PBE0@PBE gives corundum-type Ga2O3 a calculated energy gap of 4.77 eV. In experiments on it, the band gap is 5.1 eV (α, corundum).
DFT (PBE) gives iron at the zinc position (site 1 of 2) in MgZnO2 (P3m1) (1 in 8) (remark: doubtful: the moment doesn't fit the electron count, so bands are partly filled on this k-mesh) a total spin magnetic moment of the cell of 4.205 μ_B and a maximum local spin moment of 3.664 μ_B.
DFT (LDA) gives the (111) face of Cs2SnI6 (Fm-3m) (13.9 Å film) an electron affinity (EA) of 5.56 eV.
HSE06@PBE gives an isolated sheet of Sb2S3 (Pnma) (1 layer) a calculated energy gap of 1.78 eV. In the lab, bulk Sb2S3 (antimonite, Pnma) shows a band gap of 1.7 eV.
DFT (LDA) gives H12CrN4Cl2I (C2/m) a maximum local spin moment of 3.116 μ_B.
DFT (r2SCAN) gives the (001) face of anosovite-type Ta3N5 (10.3 Å film) an electron affinity (EA) of 3.43 eV.
MS2 gives the (11-20) face of Li2TaNbO6 (R-3) (10.4 Å film) (remark: doubtful: the cells may differ in a second way, such as a distortion that only some of them made, so their differences needn't come from the stated change) a calculated minimum direct band gap of 3.371 eV.
DFT (PBEsol) gives gold at the platinum position (site 2 of 4) in TiPtSi2 (Pm) (1 in 8) a unit-cell edge length a of 5.593 Å, a b-axis lattice constant of 3.396 Å, a lattice constant c of 12.86 Å, an average nearest-neighbor distance at the 10-coordinate dopant site of 2.727 Å and a per-atom volume change ΔV/V0 of 0.665 %.
PBE+D3(BJ) gives an isolated sheet of BiSbTe3 (R3m) (1 layer) a calculated energy gap of 0.83 eV.
optB88-vdW gives an isolated sheet of ZrCl (R-3m) (3 layers) a workfunction of 4.13 eV.
DFT (PBEsol) gives an isolated sheet of In3Al2GaSe4Te2 a mh* (harmonic average over directions) of 0.264 m0 and an enthalpy of mixing from the two-dimensional end members In3Ga3Se4Te2 and In3Al3Se4Te2 of the same structure type of 3.309 meV atom⁻¹.
DFT (PBEsol) predicts that cadmium at the magnesium position in CaMg4Y (F-43m) (1 in 16) has a substitutional energy of -0.52 eV.
DFT (PBE) gives rhombohedral Ni3S2 a density of states N(E) averaged over approximately EF ± 0.2 eV of 0.389 states/eV per atom.
PBE+D3(BJ) predicts that a neutral germanium antisite on the silicon site (site 4 of 5) in GeSi5N8 (Pm) (28-atom cell) has a calculated maximum gap around the Fermi energy of 4.064 eV and a calculated highest occupied to lowest unoccupied eigenvalue gap of 4.064 eV.
DFT (PBEsol) predicts that HfZrAlN3 (C2) has a unit-cell edge length a of 5.393 Å, a b-axis lattice constant of 9.427 Å, a lattice constant c of 3.051 Å, a crystal density of 8.794 g/cm^3, an average nearest-neighbour interatomic distance of 2.118 Å and an average distance from Al to its 6 nearest neighbors of 2.116 Å.
DFT (PBEsol) gives a neutral lanthanum antisite on the yttrium site (next to 12 Al and 4 Y) in LaY3Al8 (P-4m2) (24-atom cell, from the pure elements) (remark: doubtful: it includes the strain energy of another functional's geometry) an E_f of 0.25 eV.
DFT (r2SCAN) gives InGaNSb (R3m) a density of states N(E) averaged over approximately EF ± 0.4 eV of 0.184 states/eV per atom.
HSE06@PBE predicts that an isolated sheet of Ge2SSe (Pmc21) (1 layer) has a calculated minimum direct band gap of 1.802 eV. Measurements on bulk Ge2SSe (alloy, Pnma) find a smallest direct gap of 1.38 eV (polarised absorption and photoreflectance).
DFT (PBE) gives a neutral oxygen monovacancy (site 2 of 3) in Ta2O5 (Cmmm) (28-atom cell, Ta-rich) an E_f of 1.78 eV.
DFT (PBEsol) gives SnGeSTe (R3m) an atomic volume of 24.9 Å3/atom.
DFT (PBE) predicts that the (001) face of MgNb2O5 (Cmcm) (4.9 Å film) has an electron affinity (EA) of 4.02 eV.
r2SCAN+rVV10 gives a neutral sulfur monovacancy in 2H-MoS2 (P63/mmc) (under +0.75% of biaxial strain in the (0001) plane, 24-atom cell, Mo-rich) an E_f of 1.77 eV.
MACE-MPA-0 (machine-learned potential) gives rock-salt BaO (Fm-3m) a formation energy of -2.59 eV atom⁻¹. When BaO (Fm-3m) is measured, the formation enthalpy is -548 kJ/mol, or -2.84 eV/atom (quoted experimental value).
hybrid DFT (HSE06) predicts that the (010) face of Pb5S4Te (C2/m) (4.3 Å film) has a calculated minimum direct band gap of 2.252 eV.